First-principles data

According to r²SCAN, BaSrSn2S4 in P2/m has a mean distance from the S site to its 6 nearest neighbours of 3.030 Å.
At the rVV10 level, SP2O6F2 in P-3, #147 shows a volume of 12.5 Å³/atom.
At the GGA-PBEsol level, La2Zr3Zn2 in R3m (remark: doubtful) shows a phonon-limited resistivity at 300 K of 167.7 μΩ cm.
According to r²SCAN, ordered KCl0.2I0.8 in Immm, #71 has a mean electron mass of 0.36 m_e.
According to LDA, Mg2AuAg in P4/mmm (remark: doubtful: it includes the strain energy of another functional's geometry) has an energy of formation of -0.45 eV/atom.
According to GGA-PBEsol, Sr2CuO3 in Immm, #71 ([001] axis strained uniaxially by -2%) has a lowest optical phonon at the zone centre (negative if imaginary) of 123.0 cm⁻¹.
At the LDA level, MnPd in Cmmm, #65 (remark: not the ground state) shows a density of states within about 0.2 eV of the Fermi level of 0.582 states/eV per atom, a spin polarisation near the Fermi level of -25.96 % and a largest spin moment on one atom of 3.639 μB. Experiment gives MnPd (P4/mmm) an ordered moment of 4.4 μB (for Mn, neutron diffraction).
According to r2SCAN+SOC, LiSrSb in P4/nmm, #129 has a volume of 27.9 Å³/atom. In the lab, LiSrSb (Pnma) shows a volume of 27.29 Å³/atom (diffraction).
According to rMGGAC, La2MnZnN in P4/mmm, #123 has a net moment of 0.00 μB/atom.
At the BKS (force field) level, beta-cristobalite SiO2 in I-42d (+1% uniaxial strain along [110]) (remark: doubtful) shows a volume of 17.0 Å³/atom. Experimentally, unstrained SiO2 (P3221) has a volume of 12.58 Å³/atom (298 K, diffraction).
According to GGA-PBEsol, Ca2IrRhN2 in Pmmm has a volume of 15.7 Å³/atom.
According to PET-OMat-S (machine-learned potential), NiIr7 in Fm-3m, #225 (remark: without LO-TO splitting) has a top optical phonon of 203 cm-1.
According to r²SCAN, TaPt3 in P4/mmm, #123 has a volume of 15.8 Å³/atom. Experimentally, TaPt3 (Pmmn) has a volume of 15.39 Å³/atom (diffraction).
According to EAM (force field), TaNiCo2Cu2 in Imm2, #44 has a volume of 12.4 Å³/atom.
At the HSE06+D3(BJ) level, WTiMoS6 in P3m1, #156 shows an energy of formation of -1.16 eV/atom.
According to rVV10, TlInCl4Br2 in P1, #1 has a shear modulus (Hill average) of 7.24 GPa, a Young's modulus (Hill average) of 18.71 GPa, a highest zone-centre vibration of the computed cell of 242.2 cm⁻¹, an energy of mixing from TlCl2Br and InCl2Br in the Cm structure of 0.207 meV/atom and a Poisson's ratio (Hill average) of 0.293.